Q: What does PBEsol give for Co₂AgCu₃ (Pm, monoclinic)?
A: The avg. NN distance at the Co site (12 neighbors) is 2.554 Å.

Q: What does optB88-vdW give for Zn8SnSiGe2 (I4/mmm)?
A: The electronic density of states near the Fermi level (within about 0.4 eV) is 0.222 states/eV per atom.

Task: estimate the r²SCAN result for HfTi₄C₂N₃ (R3m, rhombohedral) (-0.5% biaxial strain in the (0001) plane).
Answer: electronic density of states near the Fermi level (within about 0.2 eV) 0.275 states/eV per atom, strain-induced change in total energy 1.075 meV per atom and average in-plane normal stress (+ tensile, − compressive) -3.064 GPa

Q: What does MACE-MPA-0 (machine-learned potential) give for NbMo (Cmmm, orthorhombic) (at 4 GPa)?
A: The lowest ω_opt(Γ) (< 0 if imaginary) is 181.2 cm^-1.

Task: estimate the HSE06 result for LaAlH₆ (R3̄m, rhombohedral).
Answer: computed energy band gap 3.44 eV

Q: What does rVV10 give for Ga₂B₂N₃P (Pmm2, orthorhombic)?
A: The average volume per atom is 14.0 Å³/atom.

Task: estimate the PBE result for PbGa (I4̄m2, tetragonal).
Answer: mass density 8.697 g cm⁻³, mean nearest-neighbour (NN) spacing 2.973 Å, lattice constant a 5.722 Å, c-axis length 3.230 Å and avg. NN distance at the Ga site (6 neighbors) 3.058 Å

Q: What does PBE give for tin triphosphide (R3̄m, rhombohedral) (+3% uniaxial strain along [0001])?
A: The lattice constant a is 7.415 Å, the c-axis length is 11.09 Å, the mass density is 3.992 g cm⁻³, the mean nearest-neighbour (NN) spacing is 2.350 Å, the minimum distance from Sn to its nearest neighbors is 2.708 Å and the maximum first-shell bond length around tin is 3.016 Å.
Experiment gives unstrained SnP3 (R-3m) a density of 4.1 g/cm³ (273 K). Experiment gives unstrained SnP3 (SnP3 type, R-3m) a = 7.378, c = 10.512 Å (hexagonal axes).

Q: What does LDA give for LaLuIn₂O₆ (I4̄2m, tetragonal) (remark: doubtful: it includes the strain energy of another functional's geometry)?
A: The ΔHf is -2.67 eV per atom.

Task: estimate the PBE result for LuYO₃ (P3m1, trigonal) (on the lattice of LaYO3).
Answer: computed lowest direct band-gap energy E_dir 3.819 eV

Q: What does PBE+D3(BJ) give for TaSn₃Se₈ (P2/m, monoclinic) (-0.5% biaxial strain in the (010) plane)?
A: The electronic density of states near the Fermi level (within about 0.4 eV) is 0.243 states/eV per atom, the strain-induced change in total energy is 0.320 meV per atom and the average in-plane normal stress (+ tensile, − compressive) is -0.400 GPa.

Task: estimate the PBEsol result for HfTiN (Cmmm, orthorhombic) (-1% uniaxial strain along [010]).
Answer: maximum first-shell bond length around nitrogen 2.198 Å and mean lateral strain ε_lat 0.235 %

Q: What does PBE give for ordered Sc₀.₅Al₀.₅N (P4/mmm, tetragonal) (at 3 GPa) (remark: without LO-TO splitting)?
A: The top zone-centre optical mode is 629 cm^-1.

Q: What does B3LYP give for ordered Si₀.₅Ge₀.₅ (P2₁/m, monoclinic) (+1.2% biaxial strain in the (001) plane)?
A: The computed lowest direct band-gap energy E_dir is 1.883 eV.

Task: estimate the PBE result for Ho3PtNi2Si3 (P-62m).
Answer: average volume per atom 17.3 Å³/atom

Q: What does revPBE give for Ge2SeSO6 (Pm)?
A: The computed energy band gap is 2.72 eV.

Task: estimate the PBE result for ordered Sn₀.₅Si₀.₅O₂ (P2₁/c, monoclinic).
Answer: average volume per atom 10.1 Å³/atom

Task: estimate the PBEsol result for LaAgV₂O₆ (P4/mmm, tetragonal) (at 8 GPa).
Answer: electronic density of states near the Fermi level (within about 0.2 eV) 0.361 states/eV per atom and highest spin magnetic moment among all atomic sites 0.366 μB

Q: What does PBEsol give for Sn2Pb5Si (P3m1)?
A: The electronic density of states near the Fermi level (within about 0.2 eV) is 0.310 states/eV per atom.

Task: estimate the PBE result for ordered W₀.₅Mo₀.₅N (P3m1, trigonal) (P3m1 order with 6% unlike pairs).
Answer: ΔHf -0.31 eV per atom

Q: What does PBEsol give for Cd2HgSeTe2 (P3m1) (-0.75% biaxial strain in the (0001) plane)?
A: The strain-induced change in total energy is 0.989 meV per atom and the average in-plane normal stress (+ tensile, − compressive) is -0.575 GPa.

Q: What does PBEsol give for rubidium hexachloroplatinate(IV) (Fm3̄m, cubic) (on the lattice of K2PtCl6)?
A: The mean nearest-neighbour (NN) spacing is 2.565 Å and the avg. NN distance at the Rb site (12 neighbors) is 3.435 Å.

Q: What does revTPSS give for CrVO4 (I41md)?
A: The computed energy band gap is 0.00 eV.
As measured, CrVO4 (Cmcm) has an optical gap of 2.62 eV (from a Tauc plot for direct transitions, at room temperature, by optical absorption, on a pressed polycrystalline pellet).

Task: estimate the PBEsol result for In₂TlScCl₆ (Fm3̄m, cubic) (at 8 GPa).
Answer: lattice constant a 10.07 Å, mass density 4.492 g cm⁻³, mean nearest-neighbour (NN) spacing 2.628 Å and avg. NN distance at the Cl site (2 neighbors) 2.519 Å